First-principles data

[r2SCAN] ZnYAsO (R-3m): shear modulus μ = 54 GPa, tensile modulus = 138 GPa
[r2SCAN+rVV10] Be₂Li₃I₇ (C2): shear modulus μ = 7.4 GPa, tensile modulus = 19.1 GPa
[r2SCAN] Ni₂LaP₂ (I4/mmm): shear modulus μ = 50 GPa, tensile modulus = 129 GPa
[r2SCAN] zinc tetrafluoroberyllate (I4₁/a): shear modulus μ = 25.5 GPa, tensile modulus = 69.2 GPa
[r2SCAN] MoAlB MAB phase (Cmcm): shear modulus μ = 154.5 GPa, tensile modulus = 377 GPa [experiment: shear modulus 151.2 GPa (layered orthorhombic MoAlB, ceramic, 300 K, resonant ultrasound spectroscopy), Young's modulus 372.9 GPa (layered orthorhombic MoAlB, ceramic, 300 K, resonant ultrasound spectroscopy)]
[r2SCAN] NiSiP₂ (P-4m2): shear modulus μ = 46.8 GPa, tensile modulus = 124 GPa
[r2SCAN] Co₁₂CeB₆ (R-3m): shear modulus μ = 126.4 GPa, tensile modulus = 319 GPa
[r2SCAN+U] GaCoLa₂O₆ (R-3): shear modulus μ = 73.5 GPa, tensile modulus = 196 GPa
[r2SCAN] Y3Os8B6 (Fmmm): shear modulus μ = 94.8 GPa, tensile modulus = 249 GPa
[r2SCAN+rVV10] InNaTe₂ (I-42d): shear modulus μ = 5.1 GPa, tensile modulus = 14.2 GPa
[r2SCAN+rVV10] As4SeS4 (C2/c): shear modulus μ = 10.3 GPa, tensile modulus = 25.3 GPa
[r2SCAN] TaScYb₂O₆ (P2₁/c): shear modulus μ = 89 GPa, tensile modulus = 228 GPa